First-principles data

Q: What does GGA-PBEsol give for AgCuAl2 (space group P3m1) (remark: without LO-TO splitting)?
A: The top zone-centre optical mode is 336 cm^-1.

Q: What does PET-OMat-S (machine-learned potential) give for Ga4P2AsSb (space group Cm) (remark: without LO-TO splitting)?
A: The top zone-centre optical mode is 345 cm^-1.

Q: What does rigid-ion Morse (force field) give for MgZn6O7 (space group No. 12) (remark: without LO-TO splitting)?
A: The top zone-centre optical mode is 689 cm^-1.

Q: What does PET-OMAD-S (machine-learned potential) give for ordered CuS0.5Se0.25Te0.25 (space group No. 160) (remark: without LO-TO splitting)?
A: The top zone-centre optical mode is 338 cm^-1.

Task: estimate the PET-OMAD-S (machine-learned potential) result for zinc blende gallium bismuthide (space group No. 216) (under 1 GPa) (remark: without LO-TO splitting).
Answer: top zone-centre optical mode 179 cm^-1

When unstrained HfO2 (P21/c) is measured, the highest zone-centre phonon is 773 cm⁻¹ (Raman scattering).
Q: What does DFT-LDA give for hafnium oxide (HfO2) (space group No. 136) (constrained to the TiO2 lattice) (remark: without LO-TO splitting)?
A: The top zone-centre optical mode is 1053 cm^-1.

Task: estimate the EAM (force field) result for CoCu2Al3 (space group P4/mmm) (remark: doubtful: it relaxed to a cell whose proportions differ from the given one's by over 8%; without LO-TO splitting).
Answer: top zone-centre optical mode 286 cm^-1

As measured, GaN (F-43m) has a highest zone-centre phonon of 552 cm⁻¹.
Task: estimate the AM05 result for zinc-blende GaN (space group F-43m) (remark: without LO-TO splitting).
Answer: top zone-centre optical mode 539 cm^-1

Q: What does GGA-PBEsol give for In3NP2 (space group P3m1) (remark: without LO-TO splitting)?
A: The top zone-centre optical mode is 489 cm^-1.

Q: What does SevenNet-l3i5 (machine-learned potential) give for SrCdZnAs2 (space group P3m1) (remark: without LO-TO splitting)?
A: The top zone-centre optical mode is 168 cm^-1.

Task: estimate the GGA-PBEsol result for BaAl2HfO6 (space group R32) (remark: without LO-TO splitting).
Answer: top zone-centre optical mode 751 cm^-1

Task: estimate the EAM (force field) result for Pt2CuAl (space group No. 123) (remark: doubtful: it relaxed to a cell whose proportions differ from the given one's by over 8%; without LO-TO splitting).
Answer: top zone-centre optical mode 300 cm^-1

Task: estimate the GGA-PBEsol result for BaFCl (space group P4/nmm) (-0.5% biaxial strain in the (100) plane) (remark: without LO-TO splitting).
Answer: top zone-centre optical mode 285 cm^-1

Q: What does PET-OMat-S (machine-learned potential) give for CoPt2Si6 (space group No. 164) (remark: without LO-TO splitting)?
A: The top zone-centre optical mode is 384 cm^-1.

Task: estimate the PBE+D3(BJ) result for InGa3TeSe3 (space group P3m1) (+1.5% biaxial strain in the (0001) plane) (remark: without LO-TO splitting).
Answer: top zone-centre optical mode 289 cm^-1

Q: What does revPBE give for AgInPCl (space group P3m1) (+4.5% biaxial strain in the (10-10) plane) (remark: without LO-TO splitting)?
A: The top zone-centre optical mode is 299 cm^-1.

In the lab, unstrained CoSi (P213) shows a highest zone-centre phonon of 420 cm⁻¹ (single crystal, infrared reflectivity).
Task: estimate the PET-OMat-S+D3(BJ) (machine-learned potential) result for B20 cobalt monosilicide (space group No. 198) ((111)-plane biaxial strain: +0.8%) (remark: without LO-TO splitting).
Answer: top zone-centre optical mode 449 cm^-1

Task: estimate the Stillinger-Weber (force field) result for wurtzite CdSe (space group P63mc) (remark: without LO-TO splitting).
Answer: top zone-centre optical mode 260 cm^-1

Task: estimate the GGA-PBE result for CsLuTi2O6 (space group No. 38) (remark: without LO-TO splitting).
Answer: top zone-centre optical mode 699 cm^-1

Task: estimate the GGA-PBEsol result for thorium diantimonide (ThSb2) (space group No. 129) ((110)-plane biaxial strain: +1.5%) (remark: without LO-TO splitting).
Answer: top zone-centre optical mode 147 cm^-1

Q: What does PET-MAD-S 1.6 (machine-learned potential) give for PbMgSSe (space group Pmm2) (remark: without LO-TO splitting)?
A: The top zone-centre optical mode is 313 cm^-1.

Task: estimate the GGA-PBEsol result for tantalum pentoxide (Ta2O5) (space group No. 65) (under uniaxial strain of -2% in the [010] direction) (remark: without LO-TO splitting).
Answer: top zone-centre optical mode 901 cm^-1

Task: estimate the DFT-LDA result for rock salt titanium nitride ((001)-plane biaxial strain: -3%) (remark: without LO-TO splitting).
Answer: top zone-centre optical mode 655 cm^-1

Q: What does PET-MAD-S 1.6 (machine-learned potential) give for Na2Au2TeSe (space group P4mm) (at 0.5 GPa) (remark: without LO-TO splitting)?
A: The top zone-centre optical mode is 168 cm^-1.

Task: estimate the PET-OMAD-S (machine-learned potential) result for ordered Al0.5In0.5Sb (space group No. 115) (under uniaxial strain of +0.75% in the [001] direction) (remark: without LO-TO splitting).
Answer: top zone-centre optical mode 302 cm^-1

Task: estimate the GGA-PBEsol result for ordered Mg0.5Cd0.5Ga2O4 (space group No. 216) (remark: without LO-TO splitting).
Answer: top zone-centre optical mode 731 cm^-1

Task: estimate the MACE-MPA-0 (machine-learned potential) result for Ba3SrTaNbS9 (space group P3m1) (remark: without LO-TO splitting).
Answer: top zone-centre optical mode 424 cm^-1

Measurements on unstrained MgF2 (P42/mnm) find a highest zone-centre phonon of 515 cm⁻¹ (polarized Raman scattering at room temperature).
Task: estimate the GGA-PBE result for fluorite MgF2 (space group Fm-3m) (-1% uniaxial strain along [110]) (remark: without LO-TO splitting).
Answer: top zone-centre optical mode 387 cm^-1

Measurements on CdS (F-43m) find a highest zone-centre phonon of 246 cm⁻¹ (film, 4.1 nm, 100 K, in situ resonant Raman).
Q: What does DFT-LDA give for greenockite (cadmium sulfide) ((0001)-plane biaxial strain: +3%) (remark: without LO-TO splitting)?
A: The top zone-centre optical mode is 305 cm^-1.

Q: What does GGA-PBEsol give for GaNbC2 (space group No. 186) (remark: without LO-TO splitting)?
A: The top zone-centre optical mode is 773 cm^-1.

Q: What does GGA-PBE give for scandium aluminate (ScAlO3) (space group No. 161) ((0001)-plane biaxial strain: +3%) (remark: without LO-TO splitting)?
A: The top zone-centre optical mode is 645 cm^-1.

Task: estimate the PET-OMAD-S (machine-learned potential) result for Li2AuGa (space group No. 216) (under 5 GPa) (remark: without LO-TO splitting).
Answer: top zone-centre optical mode 433 cm^-1